Calculated properties

Calculations on ScPdAs (F-43m) with r2SCAN (remark: without LO-TO splitting) yield a highest phonon wavenumber at q = 0 (without LO–TO splitting) of 230 cm-1. Calculations on Mg3PCl3 (Pm) with PBEsol (remark: without LO-TO splitting) yield a highest phonon wavenumber at q = 0 (without LO–TO splitting) of 433 cm-1. With LDA, we obtain for Ca2N2S (C2/c) (uniaxially strained by +1.6% along [010]) (remark: without LO-TO splitting) a highest phonon wavenumber at q = 0 (without LO–TO splitting) of 1605 cm-1. With SevenNet-l3i5 (machine-learned potential), we obtain for Cd4S2SeTe (I-42m) (remark: without LO-TO splitting) a highest phonon wavenumber at q = 0 (without LO–TO splitting) of 246 cm-1. With r2SCAN, we obtain for Al5PAs2Sb2 (Imm2) (remark: without LO-TO splitting) a highest phonon wavenumber at q = 0 (without LO–TO splitting) of 417 cm-1. Calculations on α-germanium telluride (R3m) ((0001)-plane biaxial strain: -0.5%) with PBEsol (remark: without LO-TO splitting) yield a highest phonon wavenumber at q = 0 (without LO–TO splitting) of 123 cm-1. When unstrained GeTe (R3m) is measured, the highest zone-centre phonon is 123 cm⁻¹ (Raman). Calculations on BaMgAg2Te2F2 (P4mm) with PET-MAD-S 1.6 (machine-learned potential) (remark: without LO-TO splitting) yield a highest phonon wavenumber at q = 0 (without LO–TO splitting) of 268 cm-1. Calculations on ZnTe (P63mc) with r2SCAN (remark: without LO-TO splitting) yield a highest phonon wavenumber at q = 0 (without LO–TO splitting) of 200 cm-1. Experiment gives ZnTe (zinc blende, F-43m) a highest zone-centre phonon of 177 cm⁻¹ (single crystal, 300 K, off-resonance Raman). Calculations on ScPt2In (P4/mmm) with r2SCAN (remark: without LO-TO splitting) yield a highest phonon wavenumber at q = 0 (without LO–TO splitting) of 297 cm-1. Calculations on ZrAgAl (P-6m2) (uniaxially strained by -1.5% along [0001]) with HSE06 (remark: without LO-TO splitting) yield a highest phonon wavenumber at q = 0 (without LO–TO splitting) of 300 cm-1. With PBEsol, we obtain for SiSn (P63mc) (+2% biaxial strain in the (0001) plane) (remark: without LO-TO splitting) a highest phonon wavenumber at q = 0 (without LO–TO splitting) of 334 cm-1. Calculations on MgLaCu2 (Fm-3m) ((111)-plane biaxial strain: +2.4%) with optB88-vdW (remark: doubtful: the result may have an error that comes from the set-up or the analysis; without LO-TO splitting) yield a highest phonon wavenumber at q = 0 (without LO–TO splitting) of 254 cm-1. With r2SCAN, we obtain for CuHg2BS4 (I-4) (remark: without LO-TO splitting) a highest phonon wavenumber at q = 0 (without LO–TO splitting) of 600 cm-1. With vdW-DF3-opt1, we obtain for WRh (Pmma) (remark: without LO-TO splitting) a highest phonon wavenumber at q = 0 (without LO–TO splitting) of 223 cm-1. With PET-OMat-S (machine-learned potential), we obtain for PdGaIn4 (P4/mmm) (remark: without LO-TO splitting) a highest phonon wavenumber at q = 0 (without LO–TO splitting) of 150 cm-1. Calculations on W3MoS3Se5 (P3m1) with GFN1-xTB (tight binding) (remark: doubtful: it relaxed to a cell whose proportions differ from the given one's by over 8%; without LO-TO splitting) yield a highest phonon wavenumber at q = 0 (without LO–TO splitting) of 418 cm-1. Calculations on TaNbAs2O10 (Amm2) with r2SCAN (remark: without LO-TO splitting) yield a highest phonon wavenumber at q = 0 (without LO–TO splitting) of 1011 cm-1. Calculations on InSiTe3 (C2/m) with LDA (remark: without LO-TO splitting) yield a highest phonon wavenumber at q = 0 (without LO–TO splitting) of 480 cm-1. With PET-OMat-S (machine-learned potential), we obtain for Zr8Co2NiPt (P422) (remark: without LO-TO splitting) a highest phonon wavenumber at q = 0 (without LO–TO splitting) of 204 cm-1. With r2SCAN, we obtain for BaAu2Sn2 (I4/mmm) (remark: without LO-TO splitting) a highest phonon wavenumber at q = 0 (without LO–TO splitting) of 136 cm-1. Calculations on CsK2Au3Bi2 (R-3m) with optPBE-vdW (remark: without LO-TO splitting) yield a highest phonon wavenumber at q = 0 (without LO–TO splitting) of 148 cm-1. Calculations on Nb2Ir3 (Immm) with PBEsol (remark: without LO-TO splitting) yield a highest phonon wavenumber at q = 0 (without LO–TO splitting) of 238 cm-1. Calculations on Cs2Cd2F4BrCl (I4mm) with SevenNet-0 (machine-learned potential) (remark: without LO-TO splitting) yield a highest phonon wavenumber at q = 0 (without LO–TO splitting) of 364 cm-1. Calculations on NbVIr2 (P4/mmm) with PBEsol (remark: without LO-TO splitting) yield a highest phonon wavenumber at q = 0 (without LO–TO splitting) of 301 cm-1. Calculations on TiPdAu (I4mm) ((110)-plane biaxial strain: -1.5%) with vdW-DF-cx (remark: without LO-TO splitting) yield a highest phonon wavenumber at q = 0 (without LO–TO splitting) of 232 cm-1. Calculations on InSn (P4/mmm) with optB88-vdW (remark: without LO-TO splitting) yield a highest phonon wavenumber at q = 0 (without LO–TO splitting) of 79 cm-1. Calculations on CoNi3Cu2Sn2 (Fmmm) (pressure: 6 GPa) with HSE06 (remark: without LO-TO splitting) yield a highest phonon wavenumber at q = 0 (without LO–TO splitting) of 280 cm-1. Calculations on Pt2NiAl3 (R3m) ((11-20)-plane biaxial strain: +0.5%) with SevenNet-l3i5 (machine-learned potential) (remark: without LO-TO splitting) yield a highest phonon wavenumber at q = 0 (without LO–TO splitting) of 294 cm-1. With rigid-ion Morse (force field), we obtain for pyrite-type tin dioxide (strained +0.75% in shear between [110] and [001]) (remark: without LO-TO splitting) a highest phonon wavenumber at q = 0 (without LO–TO splitting) of 775 cm-1. Measurements on unstrained SnO2 (rutile, P42/mnm) find a highest zone-centre phonon of 782 cm⁻¹ (single crystal, B2g, Raman active). With PBEsol, we obtain for Hf2RuZn (Fm-3m) (remark: without LO-TO splitting) a highest phonon wavenumber at q = 0 (without LO–TO splitting) of 178 cm-1. Calculations on HfTiGeSi3 (C2) with PET-OMat-S (machine-learned potential) (remark: without LO-TO splitting) yield a highest phonon wavenumber at q = 0 (without LO–TO splitting) of 368 cm-1. Calculations on tungsten triselenide (Pm-3m) ((001)-plane biaxial strain: +1.6%) with PET-OMAD-S (machine-learned potential) (remark: without LO-TO splitting) yield a highest phonon wavenumber at q = 0 (without LO–TO splitting) of 254 cm-1.